Within DFT (PBEsol), CaCu2SiSe4 (I-42m, tetragonal) (remark: without LO-TO splitting) is found to have a top zone-centre optical mode of 407 cm-1. K2PdS2 (Immm, orthorhombic) was studied in DFT (PBEsol) (remark: without LO-TO splitting), where its top zone-centre optical mode equals 323 cm-1. cadmium carbodiimide (R-3m, rhombohedral) was studied in DFT (r2SCAN) (remark: without LO-TO splitting), where its top zone-centre optical mode equals 2074 cm-1. Ga2AlPSb2 (P3m1) (+2% biaxial strain in the (10-10) plane, other dimensions held) was studied in DFT (PBEsol) (remark: without LO-TO splitting), where its top zone-centre optical mode equals 326 cm-1. Rb4I3BrF4 (Amm2, orthorhombic) (under uniaxial strain of +1.5% in the [001] direction) was studied in r2SCAN+D3(BJ)-ATM (remark: without LO-TO splitting), where its top zone-centre optical mode equals 256 cm-1. SrIrCuZn (R3m) was studied in PET-OMAD-S (machine-learned potential) (remark: without LO-TO splitting), where its top zone-centre optical mode equals 244 cm-1. LuNa2GaS4 (I-4) (on the lattice of LuAg2GaS4) was studied in DFT (PBEsol) (remark: without LO-TO splitting), where its top zone-centre optical mode equals 381 cm-1. Experimentally, PbO2 (P42/mnm) has a highest zone-centre phonon of 653 cm⁻¹ (Raman). β-plumbic oxide (P42/mnm, tetragonal) was studied in DFT (PBEsol) (remark: without LO-TO splitting), where its top zone-centre optical mode equals 615 cm-1. Within DFT (r2SCAN), CaHfO3 (C2/m) (remark: without LO-TO splitting) is found to have a top zone-centre optical mode of 684 cm-1. In the lab, Mg2Si (Fm-3m) shows a highest zone-centre phonon of 267 cm⁻¹ (at 300 K). Within DFT (r2SCAN), Mg2Si (Fm-3m) (remark: without LO-TO splitting) is found to have a top zone-centre optical mode of 284 cm-1. Within MACE-MPA-0 (machine-learned potential), Hf2NiGa (P4/mmm, tetragonal) (remark: without LO-TO splitting) is found to have a top zone-centre optical mode of 164 cm-1. Within DFT (PBEsol), InGaSe2 (R3m, rhombohedral) (remark: without LO-TO splitting) is found to have a top zone-centre optical mode of 192 cm-1. LuZrTaO6 (P42nm) was studied in DFT (PBEsol) (remark: without LO-TO splitting), where its top zone-centre optical mode equals 809 cm-1. CsNaMg2P2 (P4mm, tetragonal) was studied in DFT (PBEsol) (remark: without LO-TO splitting), where its top zone-centre optical mode equals 346 cm-1. Within DFT (PBEsol), In2Al2PSb3 (P-4m2) (remark: without LO-TO splitting) is found to have a top zone-centre optical mode of 332 cm-1. Hg2MgZn3S6 (Cm, monoclinic) (strained +6.75% in shear between [001] and [010]) was studied in DFT (PBEsol) (remark: without LO-TO splitting), where its top zone-centre optical mode equals 356 cm-1.